First-principles data

When Li2HgSiTe2S2 [C2] is calculated with HSE06, the theoretical direct band gap is 2.02 eV and the theoretical Eg^SOC is 1.89 eV.
We ran HSE06 on Mg4InO4N [I4/m] and found that its theoretical direct band gap is 4.27 eV, its theoretical Eg^SOC is 3.84 eV, its density is 4.76 g cm⁻³ and its E_compound − E_competing phases is 157 meV per atom.
When CuSc5O8 [F-43m, No. 216] is calculated with HSE06, the theoretical direct band gap is 2.99 eV, the density is 4.02 g cm⁻³ and the E_compound − E_competing phases is 120 meV per atom.
We ran HSE06 on InAlP2 [Pna21, No. 33] and found that its theoretical direct band gap is 2.53 eV. Experimentally, Al0.5In0.5P (alloy, F-43m) has a smallest direct gap of 2.69 eV (film, 5 K).